- GaHgSeTe (space group P4/mmm, tetragonal): PET-OMAD-S (machine-learned potential) (remark: without LO-TO splitting) top optical phonon 160 cm⁻¹
- C15 HfV2 (space group Fd-3m): PBE volume 16.4 Å³ per atom [expt.: volume = 16.80 Å³/atom (diffraction)]